Within PBE+D2, an ultrathin sheet of RuCrCl6 is found to have a largest spin moment on one atom of 2.621 μB. A sheet of CuCl2 (-3% uniaxial strain in its plane, at right angles to a shortest lattice vector) was studied in PBE, where its largest spin moment on one atom equals 0.058 μB, its energy relative to the unstrained cell equals 1.219 meV/atom and its uniaxial stress, positive in tension equals -0.135 N/m. CaMnSb2 (space group I4/mmm) (under 8 GPa pressure) was studied in PBEsol, where its largest spin moment on one atom equals 3.159 μB. CdMnS2 (space group Cm) (+2.4% axial strain in the [100] direction) was studied in LDA, where its largest spin moment on one atom equals 4.425 μB, its energy relative to the unstrained cell equals 2.007 meV/atom and its uniaxial stress, positive in tension equals 1.284 GPa. LaTiTaNbO8 (space group P2) was studied in HSE06, where its largest spin moment on one atom equals 0.896 μB. When PrVO3 (P21/c) is measured, the ordered moment is 1.62 μB (single crystal, for Pr, 10 K, single-crystal neutron diffraction). PrVO3 (space group Pm-3m) was studied in PBEsol, where its largest spin moment on one atom equals 2.164 μB. Ti2AlSe4 (space group Fd-3m) (at 9 GPa) was studied in PBEsol (remark: doubtful), where its largest spin moment on one atom equals 0.186 μB. GdZrPt6 (space group P63/mmc) was studied in PBE+U, where its largest spin moment on one atom equals 6.870 μB. Within PBE, K2AgFeF6 (space group Fm-3m) (+2% axial strain in the [111] direction) (remark: not the ground state) is found to have a largest spin moment on one atom of 4.094 μB, an energy relative to the unstrained cell of 0.828 meV/atom and a uniaxial stress, positive in tension of 0.261 GPa. MnVO3 (space group R-3) (under 3 GPa pressure) was studied in r2SCAN, where its largest spin moment on one atom equals 4.281 μB. Within r2SCAN, CsMnSe2O8 (space group C2) is found to have a largest spin moment on one atom of 3.790 μB. In the lab, Fe3Pt (Pm-3m) shows an ordered moment of 2.7 μB (ordered fcc, for Fe). L12-ordered Fe3Pt was studied in PBE, where its largest spin moment on one atom equals 2.769 μB.